Task: estimate the PBEsol result for V₂GeO (space group Cmmm) (at 16 GPa).
Answer: average volume per atom 11.1 Å3/atom

Q: What does optB88-vdW give for alpha-elemental tin (space group Fd3̄m)?
A: The average volume per atom is 37.3 Å3/atom.
Measurements on Sn (Fd-3m) find a volume of 34.19 Å³/atom (diffraction).

Task: estimate the PBE result for L12-ordered Fe₃Pd (at 3 GPa, started as Pm-3m).
Answer: average volume per atom 12.7 Å3/atom
When Fe3Pd (Pm-3m) at ambient pressure is measured, the volume is 13.91 Å³/atom (diffraction).

Q: What does LDA give for NiPS₃ (nickel hexathiohypodiphosphate) (space group C2/m) (+0.5% biaxial strain in the (001) plane)?
A: The average volume per atom is 17.1 Å3/atom.